AlOCl [Pmmn] by DFT-PBE -> magnetization M 0.00 μ_B/atom
Eu2AlUO6 [Fm-3m] by DFT-r2SCAN -> maximum local moment m_max 6.85 Bohr magnetons, magnetization 1.33 T, min(E_non-FM) − EFM 5 meV per magnetic atom
La5PbBi2 [Ama2] by DFT-r2SCAN -> volume 35.0 Å³/atom
MS2-LiB [P6_3/mmc] by DFT-PBE -> formation energy from the elements -0.18 eV/atom
PbI2 [Cmce] by DFT-PBE -> volume 50.6 Å³/atom [lab value: PbI2 (R-3m): volume 41.84 Å³/atom (diffraction)]
CoZrBr6 [R3] by r²SCAN+U -> calculated Eg (direct) 2.76 eV
Be(NH2)Br [P222_1] by r²SCAN+rVV10 -> ρ_calc 2.80 g/cm^3, energy above the lowest-energy combination of other phases 1 meV per atom, cohesive energy 3.85 eV/atom
λ-WFe2 by DFT-r2SCAN -> maximum local moment m_max 2.67 Bohr magnetons, magnetization 1.56 T, abs(P(EF)) 10 %, min(E_non-FM) − EFM 42 meV per magnetic atom
rock-salt BaO [Fm-3m] by DFT-r2SCAN -> formation energy from the elements -2.76 eV/atom [lab value: formation enthalpy -553.5 kJ/mol (NaCl type, 298 K)]
Ta3Co8Si3 [Fm-3m], no spin by DFT-r2SCAN -> ρ_calc 10.97 g/cm^3, cohesive energy 5.76 eV/atom, DOS at EF 0.962 per eV per atom
Mn4FeAu [P4/mmm] by DFT-r2SCAN -> maximum local moment m_max 3.94 Bohr magnetons, magnetization 0.00 T, abs(P(EF)) 0.0 %
MnS2 [P-3m1] by DFT-HSE06 -> calculated Eg 0.23 eV [lab value: MnS2 (Pa-3): band gap 2.0 eV (approximate value quoted from Zhou et al.)]
CoScTe [P63mc] by DFT-r2SCAN -> calculated Eg 0.11 eV
As2P2Te [P2_1] by DFT-r2SCAN -> ρ_calc 4.04 g/cm^3, cohesive energy 2.92 eV/atom
Na3SbSe4 [P-43m] by r²SCAN+rVV10 -> formation energy from the elements -0.76 eV/atom
PNCl2 [Pna2_1] by DFT-HSE06 -> calculated Eg (direct) 5.85 eV